First-principles data

| formula | space group | system | method | remark | result | observed |
|---|---|---|---|---|---|---|
| omeiite (OsAs2) | Pnnm | - | PET-OMAD-S (machine-learned potential) | - | G$_{Hill}$ 107.0 GPa; E$_{VRH}$ 262.7 GPa; Hill-averaged Poisson ratio 0.227; longitudinal sound velocity v$_{l}$ (polycrystalline) 5.216 km/s; transverse elastic wave velocity in the polycrystal 3.098 km/s; Debye temperature from elastic constants 398.1 K | - |
| TaHf2N3 | P-6m2 | - | PBEsol | - | ρ$_{0}$ × λ (∥ c) 20.62 10⁻¹⁶ Ω m² | - |
| GaAlSb2 | P-4m2 | - | HSE06@PBE | - | computed E$_{g}$^dir 1.290 eV | - |
| NbTaC2 | P4/nmm | - | r2SCAN | - | formation energy per atom -0.72 eV per atom | - |
| α-KHF2 | I4/mcm | - | GW (G0W0@PBE) | - | computed energy band gap 11.24 eV | - |
| WC-type tantalum arsenide | - | - | PBE | doubtful | ħω_p,ab 1.574 eV | - |
| W$_{3}$Ta | Pm$\bar{3}$m | - | PBE | - | computed energy band gap 0.00 eV | - |
| δ-SnAu | P6$_{3}$/mmc | pressure: 6 GPa | PBEsol+D3(BJ) | - | volume 20.7 A^3/atom | SnAu (P63/mmc) at ambient pressure: volume = 22.35 Å³/atom (diffraction) |
| zirconium silicate (ZrSiO$_{4}$) | I4$_{1}$/amd | - | PET-MAD-S 1.6+D3(BJ) (machine-learned potential) | - | volume 10.9 A^3/atom | volume = 10.94 Å³/atom (diffraction) |
| rhombohedral KO$_{3}$Nb | - | - | PET-OMAD-S (machine-learned potential) | - | volume 12.9 A^3/atom | KO3Nb (P4mm): volume = 12.98 Å³/atom (diffraction) |
| zincblende SiGe | - | ε$_{biax}$ = +1% in the (001) plane, all other strains zero | HSE06 | - | computed energy band gap 1.05 eV | Si0.5Ge0.5 (alloy, amorphous): optical gap = 1.45 eV (film, hydrogenated a-Si,Ge:H, about 50 at.% Ge, glow discharge, Tauc plot) |
| TiLi2Al | Fm-3m | - | r2SCAN | - | formation energy per atom 0.09 eV per atom | - |
| zincblende SnGe | - | +1.6% equibiaxial strain in (001) | PBEsol | - | density of states within about 0.2 eV of the Fermi energy 0.057 states/eV per atom; G$_{Hill}$ 30.03 GPa; E$_{VRH}$ 74.80 GPa; total energy per atom referenced to zero strain 3.370 meV/atom; average in-plane normal stress (+ tensile, − compressive) 1.153 GPa; Hill-averaged Poisson ratio 0.245 | - |
| Al2PAs | P3m1 | +2.4% biaxial strain in the (11-20) plane | PBE | - | directionally averaged hole effective mass (harmonic mean) 0.296 mₑ; total energy per atom referenced to zero strain 12.00 meV/atom; average in-plane normal stress (+ tensile, − compressive) 3.569 GPa | - |
| NaCl-type zinc sulphide | - | - | PBEsol | - | volume 15.8 A^3/atom | ZnS (10-layer polytype, P63mc): volume = 19.76 Å³/atom (diffraction) |
| zincblende cadmium sulphide | - | +1.5% equibiaxial strain in (110) | PBEsol | - | volume 25.0 A^3/atom | unstrained CdS (F-43m): volume = 24.81 Å³/atom (diffraction) |